DFT-r2SCAN predicts that Mg₂Pb₂SnSe₅ (I4/mmm) has a ΔE_f of -0.86 eV atom⁻¹.

PET-MAD-S 1.6 (machine-learned potential) predicts that Ni₆CuAgGa₄ (I4/mmm) (under biaxial strain of +1% in the (100) plane) has a cell volume per atom of 12.2 Å³ per atom.

DFT-r2SCAN predicts that BaScAgSe₃ (P2₁/m) (under biaxial strain of +0.8% in the (001) plane) has an electron band mass of 0.56 m_0.

DFT-r2SCAN predicts that Y₂TiPd₆ (P6/mmm) (in the Y₂TiCu₆ lattice) has a total magnetic moment per atom of 0.11 μB/atom.

PBEsol+DMFT predicts that CrInTe₄ (P2/m) has a long-time d-shell moment in the paramagnet (maximum over sites) of 3.047 μB and a maximum instantaneous local moment of a d shell of 3.323 μB.

DFT-r2SCAN predicts that Cu2B2S3Se (P1) has a cell volume per atom of 14.7 Å³ per atom.

DFT-HSE06 gives ZnIn₂CdF₆ (P4/mmm) (3 GPa) a calculated smallest valence-to-conduction band gap at the same k-point of 3.899 eV.

In experiments on unstrained Ba2Nb5O9 (P4/mmm), a = 4.171, c = 12.226 Å (diffraction). DFT-r2SCAN gives Ba2Nb5O9 (P4/mmm) (+0.75% biaxial strain in the (100) plane) a c of 12.34 Å, a density of 6.779 g/cm³, a mean nearest-neighbour distance of 2.167 Å, a minimum first-shell coordination distance d_min of O of 1.976 Å, a longest O–neighbour distance in the first coordination sphere of 2.187 Å and a (100) out-of-plane strain of -0.354 %.

DFT-r2SCAN gives CrAu₆In (P4/mmm) (in the ferromagnetic phase) a total magnetic moment per atom of 0.55 μB/atom.

r2SCAN+D3(BJ) predicts that Hf4SnS9Se (P3m1) has a cell volume per atom of 22.6 Å³ per atom.

DFT-PBEsol gives Bi₃O₄I (P4/mmm) a bulk modulus of 67 GPa.

DFT-r2SCAN gives Y₃ScS₄ (Pm3̄m) a ΔE_f of -2.25 eV atom⁻¹.

PET-OMat-S (machine-learned potential) predicts that Pt₂Ni₂AgRu₃ (P1) has a v_t (polycrystal) of 2.598 km/s and a θ_D^el of 359.4 K.

DFT (LDA) gives Hf6SnSi (Pm-3) (on the lattice of Hf6WSi) a calculated energy band gap of 0.00 eV.

DFT-PBEsol gives Ba3Y4O9 (R3) (+2% biaxial strain in the (10-10) plane) a cell volume per atom of 17.1 Å³ per atom.

DFT-r2SCAN predicts that LuFeSi (Cmcm) (remark: doubtful: it relaxed to a cell whose proportions differ from the given one's by over 8%) has a cell volume per atom of 16.6 Å³ per atom.